LiHg3 (P6_3/mmc, no. 194), In_Li, +1.2% biaxial strain in the (0001) plane, 1/6 doping / PBEsol / a: 6.318 Å / cell parameter along the c axis: 4.839 Å / average distance from the dopant site to its 12 nearest neighbors: 3.149 Å / change in cell volume per atom: 2.727 %
Pd2SnGe (Pmn2_1, no. 31) / LDA / a: 3.561 Å / length of lattice vector b: 6.108 Å / cell parameter along the c axis: 6.253 Å / crystal density: 9.867 g/cm³ / mean nearest-neighbour (NN) spacing: 2.546 Å / shortest interatomic contact: 2.481 Å
L10 ZnPd (P4/mmm, no. 123), Pt_Pd, substitution level 1/16 / PBE / a: 2.911 Å / cell parameter along the c axis: 3.412 Å / average distance from the dopant site to its 12 nearest neighbors: 2.752 Å / change in cell volume per atom: 0.068 %
GeSiN2O (Cm), Cl substituting for O (next to 2 Ge), 1 in 6 / PBE / a: 5.696 Å / length of lattice vector b: 9.444 Å / cell parameter along the c axis: 5.060 Å / average distance from the dopant site to its 2 nearest neighbors: 2.337 Å / change in cell volume per atom: 3.055 %
GeSi2N4 (Cc, no. 9) / PBEsol / a: 6.560 Å / length of lattice vector b: 9.364 Å / cell parameter along the c axis: 5.705 Å / β (conventional cell): 125.0 deg
In5NP2As2 (R3m, no. 160), Se_P (site 2 of 2), 12.5% Se doping / r2SCAN / a: 4.127 Å / cell parameter along the c axis: 50.79 Å / average distance from the dopant site to its 4 nearest neighbors: 2.716 Å / change in cell volume per atom: 1.220 %
CuInAl, (110)-oriented slab, thickness: approx. 9 Å / PBE / a: 4.310 Å / length of lattice vector b: 6.096 Å / mean nearest-neighbour (NN) spacing: 2.621 Å / thickness excluding van der Waals radii: 7.081 Å
Hf3Ti2MoN6 (Pm), Cl substituting for N (next to 1 Hf, 2 Mo and 3 Ti), 8.33% Cl / r2SCAN / a: 5.500 Å / length of lattice vector b: 3.145 Å / cell parameter along the c axis: 7.769 Å / average distance from the dopant site to its 6 nearest neighbors: 2.510 Å / change in cell volume per atom: 4.891 %
cubic SrTiO3 (Pm-3m, no. 221) / r2SCAN / a: 3.913 Å; vs experimental value: a = 3.905 Å (cubic perovskite, bulk)
CuAlGe2P4 (I-4) / PBE / a: 5.454 Å / cell parameter along the c axis: 10.80 Å
AuInSe2, sheet / PBE / a: 4.358 Å / thickness excluding van der Waals radii: 3.738 Å
hexagonal CsMgCl3 / PBE / a: 7.457 Å / cell parameter along the c axis: 6.273 Å / crystal density: 2.898 g/cm³ / mean nearest-neighbour (NN) spacing: 2.764 Å / shortest interatomic contact: 2.522 Å; vs experimental value: a = 7.26, c = 6.18 Å (single crystal, single-crystal X-ray diffraction), density = 3.07 g/cm³ (hexagonal, CsNiCl3 type, single crystal, directly measured density)
orthorhombic PtSi (Pnma) / PBEsol / a: 5.573 Å / length of lattice vector b: 3.610 Å / cell parameter along the c axis: 5.923 Å; vs experimental value: a = 5.61, b = 3.6, c = 5.95 Å (powder, X-ray diffraction, on the paper's own axes)
Ge2SSe (Pmn2_1, no. 31) / rVV10 / a: 3.829 Å / length of lattice vector b: 11.01 Å / cell parameter along the c axis: 4.496 Å
LaNi2Ge2 (I4/mmm, no. 139) / PBEsol / a: 4.154 Å / cell parameter along the c axis: 9.785 Å / crystal density: 7.900 g/cm³ / mean nearest-neighbour (NN) spacing: 2.533 Å / shortest interatomic contact: 2.364 Å; vs experimental value: a = 4.187, c = 9.918 Å (CeAl2Ga2 type)
Si3C (P-4m2, no. 115), Al_Si (next to 4 Si), 4.17% Al doping / r2SCAN / a: 3.395 Å / cell parameter along the c axis: 5.090 Å / average distance from the dopant site to its 4 nearest neighbors: 2.355 Å / change in cell volume per atom: -0.123 %
rock-salt BaO (Fm-3m), F substituting for O, 1 in 16 / r2SCAN / a: 5.538 Å / average distance from the dopant site to its 6 nearest neighbors: 2.858 Å / change in cell volume per atom: -0.202 %
hexagonal perovskite RbNiCl3 / PBEsol (remark: not the ground state) / a: 6.875 Å / cell parameter along the c axis: 5.811 Å / crystal density: 3.497 g/cm³ / mean nearest-neighbour (NN) spacing: 2.581 Å / average bond length from Ni to its 6 closest atoms: 2.366 Å; vs experimental value: a = 6.93, c = 5.89 Å (20 K, indexing of a neutron Laue pattern)
Sn2GeSi5 (R3m, no. 160), P_Si (next to 4 Si), substitution level 1/20 / r2SCAN / a: 4.076 Å / cell parameter along the c axis: 39.68 Å / average distance from the dopant site to its 4 nearest neighbors: 2.429 Å / change in cell volume per atom: -0.250 %
BeSiP2 (R3m, no. 160), B_Si, 14.3% B doping / PBEsol / a: 3.558 Å / cell parameter along the c axis: 17.54 Å / average distance from the dopant site to its 4 nearest neighbors: 2.024 Å / change in cell volume per atom: -3.100 %
HfSnS2Se2 (Pm, no. 6) / PBE+D3(BJ) / a: 5.976 Å / length of lattice vector b: 3.669 Å / cell parameter along the c axis: 6.543 Å / crystal density: 6.012 g/cm³ / mean nearest-neighbour (NN) spacing: 2.582 Å / β (conventional cell): 90.89 deg
Pb2ZrTaO6 (P4/mmm, no. 123), N_O (next to 2 Ta), 4.17% N doping / r2SCAN / a: 5.806 Å / cell parameter along the c axis: 4.126 Å / average distance from the dopant site to its 2 nearest neighbors: 2.005 Å / change in cell volume per atom: -0.067 %
TaNb2C3 (Immm, no. 71) / PBE / a: 3.170 Å / length of lattice vector b: 4.482 Å / cell parameter along the c axis: 9.514 Å / crystal density: 9.896 g/cm³ / mean nearest-neighbour (NN) spacing: 2.233 Å / shortest interatomic contact: 2.225 Å
coesite (SiO2) / r2SCAN / a: 7.150 Å / length of lattice vector b: 12.40 Å / cell parameter along the c axis: 7.137 Å / β (conventional cell): 119.5 deg; vs experimental value: a = 7.136, b = 12.369, c = 7.174 Å (coesite (monoclinic), single crystal, single-crystal X-ray diffraction, on the paper's own axes)
MgC2 (I4/mmm, no. 139) / PBE / a: 3.645 Å / cell parameter along the c axis: 5.632 Å / crystal density: 2.145 g/cm³ / mean nearest-neighbour (NN) spacing: 1.568 Å / shortest interatomic contact: 1.259 Å; vs experimental value: c = 5.03 Å (CaC2 type); MgC2 (tetragonal, P42/mnm): density = 2.07 g/cm³
α-LiAlO2 (R-3m), Si substituting for Al, under -0.75% of biaxial strain in the (0001) plane ({111} on the underlying cubic axes), 1 in 7 / PBEsol / a: 2.782 Å / cell parameter along the c axis: 14.34 Å / average distance from the dopant site to its 6 nearest neighbors: 1.947 Å / change in cell volume per atom: 0.912 %
C15 HfV2 (Fd-3m), W substituting for V, 1 in 16 / PBE / a: 7.340 Å / average distance from the dopant site to its 6 nearest neighbors: 2.623 Å / change in cell volume per atom: 0.827 %
Au (Im-3m) / PBE / a: 3.302 Å / crystal density: 18.17 g/cm³ / mean nearest-neighbour (NN) spacing: 2.860 Å / average bond length from Au to its 8 closest atoms: 2.860 Å; vs experimental value: Au (fcc, Fm-3m): density = 19.29 g/cm³ (293 K)
ZnSiN2 (R3m, no. 160), -1% biaxial strain in the (0001) plane, indexed on the ordered cell / PBE / a: 3.055 Å / cell parameter along the c axis: 15.77 Å
K2TaNbO6 (P4mm, no. 99) / PBE / a: 5.675 Å / cell parameter along the c axis: 4.105 Å / crystal density: 5.627 g/cm³ / mean nearest-neighbour (NN) spacing: 2.121 Å / average bond length from K to its 12 closest atoms: 2.860 Å
Be4CuZn (F-43m, no. 216), Pt_Cu, 25% Pt doping / PBE / a: 6.126 Å / average distance from the dopant site to its 16 nearest neighbors: 2.573 Å / change in cell volume per atom: 1.435 %
BiAuO3 (Ama2, no. 40), N_O (1-fold site), 16.7% N doping / PBEsol / a: 5.662 Å / length of lattice vector b: 13.37 Å / cell parameter along the c axis: 3.896 Å / change in cell volume per atom: -0.732 %